Task: estimate the EAM (force field) result for W4CoNi in R-3m (remark: doubtful: it relaxed to a cell whose proportions differ from the given one's by over 8%).
Answer: polycrystalline shear modulus in the Voigt-Reuss-Hill approximation 41.47 GPa, E_Hill 116.5 GPa, elastic stiffness constant C11 256.9 GPa, elastic stiffness constant C12 174.8 GPa, elastic stiffness constant C13 176.5 GPa and elastic stiffness constant C33 256.8 GPa

Q: What does PBE give for rock-salt calcium sulfide in No. 225 (+2% uniaxial deformation along [001], cell otherwise fixed)?
A: The mean nearest-neighbour (NN) spacing is 2.858 Å, the distance from sulfur to the closest atom in its first coordination shell is 2.858 Å and the d_max from S to its first coordination shell is 2.915 Å.

Task: estimate the PBEsol result for Ga4Al2N5Sb in Pm.
Answer: mass density 5.452 g/cm3, mean nearest-neighbour (NN) spacing 1.977 Å, lattice constant a 5.908 Å, unit cell dimension b 3.236 Å, c lattice constant 8.360 Å and conventional unit cell angle β 90.57 °

Q: What does MEAM (force field) give for CsCl-type CoFe (under biaxial strain of +2% in the (001) plane)?
A: The V/N is 12 Å³/atom.
In the lab, unstrained CoFe (Pm-3m) shows a volume of 11.66 Å³/atom (diffraction).

Q: What does HSE06 give for tetragonal germanium disulfide (GeS2) in No. 137?
A: The computed bandgap energy is 2.0 eV.
In experiments on GeS2 (amorphous), the optical gap is 3.07 eV (298 K, Tauc gap).

Task: estimate the PBE0@PBE result for 4H-zinc sulphide in No. 186 (initial space group P63mc, form 2).
Answer: computed bandgap energy 4.2 eV
Experimentally, it has a band gap of 3.85 eV (4H).

Q: What does GFN1-xTB (tight binding) give for monoclinic NbW3S7Se in No. 6 (uniaxial [100] strain of -1%)?
A: The V/N is 17 Å³/atom.

Q: What does PBEsol give for Ga3AlPAs3 in Pm?
A: The formation energy per atom is -0.4 eV per atom.

Task: estimate the PBEsol result for Ni3Au in Pm-3m.
Answer: V/N 12 Å³/atom

Q: What does PBE give for orthorhombic ordered SbP1.5As0.5Al in No. 38 (at the lattice parameters of Ga2Al2P3As)?
A: The near-Fermi-level density of states (DOS, window half-width ≈ 0.2 eV) is 0.371 states/eV per atom.

Task: estimate the PET-OMAD-S (machine-learned potential) result for monoclinic InAg7O4 in No. 12 (under biaxial strain of +2.25% in the (001) plane).
Answer: V/N 17 Å³/atom

Q: What does PBE+D3 give for tetragonal Ca4BiAs in No. 107?
A: The formation energy per atom is -0.9 eV per atom.